Computed values

We ran MACE-MPA-0 (machine-learned potential) on Nb4Ni (space group C2/m, no. 12) (remark: without LO-TO splitting) and found that its top zone-centre optical mode is 199 1/cm.

We ran DFT-PBEsol on wurtzite BAs (space group P63mc, no. 186) (pressure: 16 GPa) (remark: without LO-TO splitting) and found that its top zone-centre optical mode is 784 1/cm. Measurements on BAs (zinc blende, F-43m) at ambient pressure find a highest zone-centre phonon of 698 cm⁻¹ (single crystal, 294 K, Raman spectroscopy).

We ran DFT-HSE06 on CuSc2O (space group R3m, no. 160) (biaxially strained by -1.5% in the (0001) plane) (remark: without LO-TO splitting) and found that its top zone-centre optical mode is 372 1/cm.

When HfMo3Ga2C2 (space group P3m1, no. 156) is calculated with SevenNet-l3i5 (machine-learned potential) (remark: without LO-TO splitting), the top zone-centre optical mode is 576 1/cm.

When LuPt2Si2 (space group I4/mmm, no. 139) is calculated with PET-OMat-S (machine-learned potential) (remark: without LO-TO splitting), the top zone-centre optical mode is 475 1/cm.

We ran r2SCAN+D3(BJ) on Sc2N (space group R-3m, no. 166) (remark: without LO-TO splitting) and found that its top zone-centre optical mode is 475 1/cm.

When TiS2 (space group Pca21, no. 29) is calculated with MACE-MPA-0 (machine-learned potential) (remark: without LO-TO splitting), the top zone-centre optical mode is 331 1/cm.

When anatase TiO2 (space group I41/amd) is calculated with DFT-r2SCAN (remark: without LO-TO splitting), the top zone-centre optical mode is 631 1/cm. When it is measured, the highest zone-centre phonon is 639 cm⁻¹ (anatase, powder, Raman).

We ran DFT-r2SCAN on Ag2CdSiS4 (space group I-42m, no. 121) (remark: without LO-TO splitting) and found that its top zone-centre optical mode is 505 1/cm.

We ran DFT (LDA) on Pt5SnP (space group P4/mmm, no. 123) (remark: without LO-TO splitting) and found that its top zone-centre optical mode is 364 1/cm.

We ran SevenNet-l3i5 (machine-learned potential) on Cs2AuCl (space group P4/mmm, no. 123) (remark: without LO-TO splitting) and found that its top zone-centre optical mode is 94 1/cm.

When Heusler ScCu2In (space group Fm-3m) (+2% biaxial strain in the (001) plane, other dimensions held) is calculated with DFT-HSE06 (remark: without LO-TO splitting), the top zone-centre optical mode is 221 1/cm.